Computed values

TM predicts that the (100) surface of RbO4I (space group I41/a) (9.0 Å film) has a CBM depth below vacuum of 4.7 eV.

DFT (PBEsol) predicts that a neutral bismuth-on-tellurium antisite defect (BiTe) in La$_2$BiTe (space group I4$_1$/amd) (32-atom host supercell, chemical potentials taken from the elemental phases) has a defect formation enthalpy ΔH$_f$ of 1.1 eV.

DFT (PBEsol) predicts that ullmannite-type IrSbSe (space group P2$_1$3) has a median energy of optical transitions of 3.350 eV.

HSE06 hybrid DFT gives Pb$_8$Mg$_2$Te$_5$SSe$_4$ (space group Amm2) a mean nearest-neighbour distance of Te of 3.032 angstrom.

DFT (PBEsol) gives the (100) surface of TiSi2C3 (space group Imm2) (9.4 Å film) a CBM depth below vacuum of 3.9 eV.

revTPSS gives Cs$_2$HfCl$_4$Br$_2$ (space group C2/m) (remark: doubtful) a m$_e$* of 2.23 m0.

rVV10 gives Si$_2$Te$_2$I (space group P$\bar{1}$) a theoretical max. energy gap near E$_F$ of 1.041 eV and a theoretical ε(lowest unoccupied) − ε(highest occupied) of 1.041 eV.

AM05 predicts that In$_8$Bi$_4$Se$_3$S (space group C222) has a N(E) within ~0.4 eV of E$_F$ of 0.330 states/eV per atom.

TASK gives the (010) Ga$_2$AlP$_3$ surface (space group Cc) (17.3 Å thick) a CBM depth below vacuum of 3.8 eV.

HSE06 hybrid DFT gives Cl substituting for P in CaCu2P2 (space group I4/mmm) (1 in 18) a N(E) within ~0.4 eV of E$_F$ of 0.158 states/eV per atom.

r2SCAN+SOC gives lead replacing gallium (PbGa) (site 2 of 3) in La$_2$IrPt$_3$Ga$_4$ (space group C222) (1 in every 12 substituted) a N(E) within ~0.4 eV of E$_F$ of 0.493 states/eV per atom.

vdW-DF2 gives Sc$_5$Ru$_4$In (space group P4/mmm) a N(E) within ~0.2 eV of E$_F$ of 0.580 states/eV per atom.

HISS predicts that Li substituting for Ge in rutile GeO2 (space group P42/mnm) (1 in 8) has a theoretical max. energy gap near E$_F$ of 2.677 eV, a theoretical ε(lowest unoccupied) − ε(highest occupied) of 0.000 eV, a net spin magnetisation per cell of 3 μB and a maximum local spin moment of 0.610 μB. When undoped GeO2 (rutile, P42/mnm) is measured, the band gap is 4.6 eV (single crystal, spectroscopic ellipsometry).

PET-OMat-S (machine-learned potential) predicts that FeCo$_2$Ni (space group R3m) has a C$_{44}$ of 59.93 GPa and a Hill-averaged Poisson ratio of 0.311.

r2SCAN+rVV10 gives an ultrathin sheet of HfSeH$_2$ (space group R$\bar{3}$m) (layer count 2) a directionally averaged hole effective mass (harmonic mean) of 0.462 m0.

r2SCAN meta-GGA gives the (001) PbO$_2$ surface (space group C2/m) (8.4 Å thick) an average nearest-neighbor distance of 2.135 angstrom, a slab thickness between the outermost nuclei of 7.231 angstrom and a minimum interatomic distance of 2.094 angstrom.

r2SCAN meta-GGA gives a neutral titanium-on-tantalum antisite defect (TiTa) in TiTaCo$_4$Pt$_2$ (space group Pmm2) (32-atom host supercell, chemical potentials taken from the elemental phases) (remark: doubtful) a defect formation enthalpy ΔH$_f$ of -0.8 eV.

MACE-MPA-0 (machine-learned potential) gives Sr$_3$Ta$_2$TiO$_9$ (space group P$\bar{3}$m1) a Hill-averaged shear modulus G$_H$ of 82.29 GPa, a VRH Young's modulus of 212.9 GPa, a C$_{11}$ of 275.1 GPa, a C$_{12}$ of 111.6 GPa, a C$_{13}$ of 128.3 GPa and a C$_{33}$ of 262.0 GPa.

DFT (PBEsol) predicts that iron replacing cobalt (FeCo) in CoHfF$_6$ (space group Fm$\bar{3}$m) (1 in every 4 substituted) has an energy of substitution of -0.9 eV.

mBEEF predicts that HfNbPt2Ge2 (space group Pmn21) (remark: doubtful: it includes the strain energy of another functional's geometry) has a ΔE$_{mix}$ vs. Pnma HfPtGe and Pnma NbPtGe of 3.632 meV atom⁻¹.

r2SCAN meta-GGA gives La$_3$SbO$_3$ (space group C2/m) a theoretical max. energy gap near E$_F$ of 1.000 eV and a theoretical ε(lowest unoccupied) − ε(highest occupied) of 1.000 eV.

mBEEF gives AgCu$_3$Al$_3$ (space group R3m) a N(E) within ~0.2 eV of E$_F$ of 0.288 states/eV per atom.

PET-MAD-S 1.6 (machine-learned potential) predicts that a neutral Si-on-Nb antisite in NbSi4C5 (space group R3m) (40-atom cell, from the pure elements) has a defect formation enthalpy ΔH$_f$ of -0.1 eV.

r2SCAN meta-GGA gives a neutral tin-on-cadmium antisite defect (SnCd) in CdSnBi$_2$ (space group I$\bar{4}$2d) (32-atom host supercell, chemical potentials taken from the elemental phases) (remark: doubtful) a defect formation enthalpy ΔH$_f$ of 0.6 eV.

HISS predicts that NaSe (space group P6$_3$/mmc) has a theoretical direct gap E$_g$,dir of 1.880 eV.

DFT (PBEsol) gives cadmium replacing titanium (CdTi) (10-fold site) in Ti$_3$Cu$_4$ (space group I4/mmm) (1 in every 15 substituted) a N(E) within ~0.4 eV of E$_F$ of 0.555 states/eV per atom, a net spin magnetisation per cell of 0.000 μB and a maximum local spin moment of 0.000 μB.

r2SCAN meta-GGA gives In$_3$AlPSb$_3$ (space group R3m) a formation energy from the elements of -0.2 eV atom⁻¹.

LAK gives the (110) zinc-blende BePo surface (8.2 Å thick) a theoretical VBM–CBM gap of 1.9 eV.

HSE03 gives SnGe$_3$ (space group R$\bar{3}$m) a N(E) within ~0.4 eV of E$_F$ of 0.042 states/eV per atom.

r2SCAN meta-GGA predicts that Rh substituting for Ir (13-fold site) in Ir3Si (space group I4/mcm) (4.17% Rh) has a N(E) within ~0.4 eV of E$_F$ of 0.550 states/eV per atom.

HSE06 hybrid DFT predicts that the (11$\bar{2}$0) SrPdP surface (space group P6$_3$/mmc) (6.1 Å thick) has a N(E) within ~0.2 eV of E$_F$ of 0.427 states/eV per atom.

r2SCAN meta-GGA gives silicon replacing gallium (SiGa) in AgCd$_2$GaSe$_4$ (space group Pm) (1 in every 4 substituted) a theoretical ε(lowest unoccupied) − ε(highest occupied) of 0.000 eV.